{"formula": "Ge₂BiSbTe₅ (0 1 0) surface", "sg": "No. 8", "case": "film thickness 12.1 Å", "xc": "PET-OMat-S (machine-learned potential)", "surface energy σ [J/m^2]": 0.1}
{"formula": "B₄PN₃", "case": "sheet", "xc": "HSE06", "electron affinity (EA) [eV]": 1.9}
{"formula": "ordered Hf₀.₅Zr₀.₅Se₁.₅Te₀.₅", "sg": "No. 6", "xc": "PBE", "remark": "doubtful: it includes the strain energy of another functional's geometry", "formation energy per atom [eV/atom]": -1.2}
{"formula": "ordered WSe₀.₅Te₁.₅", "sg": "No. 6", "xc": "optB86b-vdW", "DOS within ~0.4 eV of E_F [states/eV per atom]": 0.274}
{"formula": "Pb2FeTaO6", "sg": "Fm-3m", "xc": "PBEsol", "remark": "not the ground state", "largest local magnetic moment (spin contribution) [μB]": 3.972, "observed": "Pb2FeTaO6 (alloy, R3m): ordered moment 3.08 μB (for Fe, 10 K, neutron powder diffraction)"}
{"formula": "NbSeSBr2", "sg": "C2/m", "case": "As substituting for S, 1 in 6", "xc": "HSE06@PBE", "calculated E_gap (HOMO-LUMO) [eV]": 0.980, "total spin moment m_s of the cell [μB]": 1, "largest local magnetic moment (spin contribution) [μB]": 0.305}
{"formula": "GeSi₅ (0 1 0) surface", "sg": "No. 44", "case": "d_slab = 11.7 Å, hydrogen termination", "xc": "HSE06", "ionization energy [eV]": 5.0}
{"formula": "CaCo2As2", "case": "(101) film, about 11 Å thick (on the ordered crystal's own axes)", "xc": "rVV10", "net magnetic moment μ [μB per atom]": 0.1}
{"formula": "zinc-blende CuCl", "sg": "F-43m", "xc": "PBE", "V/N [A^3/atom]": 21, "observed": "volume 19.90 Å³/atom (diffraction)"}
{"formula": "c-Si (1 1 1) surface", "case": "d_slab = 15.7 Å, hydrogen termination", "xc": "PBE", "calculated electronic band gap [eV]": 0.9, "observed": "bulk Si (Fd-3m): band gap 1.1 eV (bulk)"}
{"formula": "Cu2Sb", "case": "(001) film, about 12 Å thick, with Pb for the outermost Sb", "xc": "PBE", "DOS within ~0.2 eV of E_F [states/eV per atom]": 0.404}
{"formula": "Ti₂Nb₃N₅", "sg": "No. 187", "xc": "PBE+SOC", "DOS within ~0.4 eV of E_F [states/eV per atom]": 0.440}
{"formula": "rock-salt LaP", "xc": "r2SCAN", "remark": "doubtful: it includes the strain energy of another functional's geometry", "formation energy per atom [eV/atom]": -1.8, "observed": "formation enthalpy -72.2 kcal/mol (NaCl type)"}
{"formula": "LiOH", "case": "sheet", "xc": "revPBE", "electron affinity (EA) [eV]": 1.2}
{"formula": "Sr₂Sc₂CAs₂", "sg": "No. 187", "case": "Sr-site Ba, 1 out of 8", "xc": "PBE", "DOS within ~0.4 eV of E_F [states/eV per atom]": 0.381}
{"formula": "NiZn", "case": "(110) film, thickness of about 8 Å, with substitution of the outermost Zn by Pt", "xc": "PBEsol", "net magnetic moment μ [μB per atom]": 0.1}
{"formula": "Cd5ZnSe6", "sg": "R3", "case": "neutral Cd vacancy (site 3 of 3), 24-atom cell", "xc": "PBE", "remark": "doubtful: the moment doesn't fit the electron count, so bands are partly filled on this k-mesh", "total spin moment m_s of the cell [μB]": 1.477, "largest local magnetic moment (spin contribution) [μB]": 0.175}
{"formula": "ordered W₀.₅Mo₀.₅Te₂", "sg": "No. 12", "case": "sheet, thickness 1 layer", "xc": "PBE+D3(BJ)", "cleavage energy E_cl [J/m^2]": 0.6}
{"formula": "ordered Al₀.₅In₀.₅CuO₂", "sg": "No. 164", "case": "neutral Cu vacancy, 32-atom simulation cell, with respect to the elemental phases", "xc": "PBE", "formation energy [eV]": 1.0}
{"formula": "In₂AlAs₃ (1 0 0) surface", "sg": "No. 119", "case": "film thickness 4.2 Å", "xc": "r2SCAN", "surface energy σ [J/m^2]": 0.5}
{"formula": "YInN₂ (0 0 1) surface", "sg": "No. 141", "case": "film thickness 7.0 Å", "xc": "HSE06", "remark": "doubtful: the step to a band edge, which was taken from another method's bands, may not hold here", "ionization energy [eV]": 4.2}
{"formula": "MnNiTe₂ (11-20) surface", "sg": "No. 166", "case": "film thickness 3.8 Å", "xc": "PBEsol", "remark": "doubtful", "average nearest-neighbor distance [Å]": 2.509, "geometric slab thickness excluding atomic radii [Å]": 2.592, "minimum interatomic distance [Å]": 2.483}
{"formula": "Ga₂AlP₂As", "sg": "No. 156", "xc": "HSE06@PBE", "calculated electronic band gap [eV]": 1.9}
{"formula": "MgZn2O3", "sg": "P3m1", "case": "Ga substituting for Zn (site 1 of 2), 1 in 8", "xc": "r2SCAN", "length of lattice vector a [Å]": 3.241, "c-axis lattice parameter [Å]": 7.896, "average nearest-neighbor distance at the 4-coordinate dopant site [Å]": 1.899, "relative change in volume per atom [%]": 1.065}
{"formula": "InCr₃O₄Cl₄", "sg": "No. 25", "xc": "rVV10", "length of lattice vector a [Å]": 3.906, "unit cell dimension b [Å]": 6.692, "c-axis lattice parameter [Å]": 7.815, "crystallographic density D_x [g/cm³]": 3.874, "average nearest-neighbor distance [Å]": 2.150, "average interlayer distance d [Å]": 7.815}
{"formula": "CaC2-type BaO₂ (0 0 1) surface", "case": "film thickness 6.9 Å", "xc": "r²SCAN+rVV10", "electron affinity (EA) [eV]": 1.7}
{"formula": "ordered Hf₀.₅Ti₀.₅O₂", "sg": "No. 7", "xc": "PBE", "V/N [A^3/atom]": 11}
{"formula": "Sn₂ZrPtS₄Se₄", "case": "neutral Sn antisite on the Se site (next to 1 Pt and 2 Sn) in a sheet, cell size N_atoms = 36", "xc": "r²SCAN+rVV10", "remark": "doubtful", "electron affinity (EA) [eV]": 5.3}
{"formula": "ZrO2", "sg": "P42/nmc", "case": "(100) surface, 7.2 Å film", "xc": "PBEsol", "ionization energy [eV]": 5.9}
{"formula": "ZrSiO₄ (1 0 0) surface", "sg": "No. 119", "case": "film thickness 7.5 Å", "xc": "PBE", "electron affinity (EA) [eV]": 2.7}
{"formula": "Mn3Co2IrGe6", "sg": "Cmmm", "xc": "PBEsol", "crystallographic density D_x [g/cm³]": 8.663, "average nearest-neighbor distance [Å]": 2.449, "length of lattice vector a [Å]": 5.019, "unit cell dimension b [Å]": 8.837, "c-axis lattice parameter [Å]": 7.872, "average distance from Co to its 10 nearest neighbors [Å]": 2.484}
{"formula": "PaSO (1 1 0) surface", "sg": "No. 216", "case": "film thickness 8.4 Å", "xc": "MACE-MPA-0 (machine-learned potential)", "surface energy σ [J/m^2]": -1.0}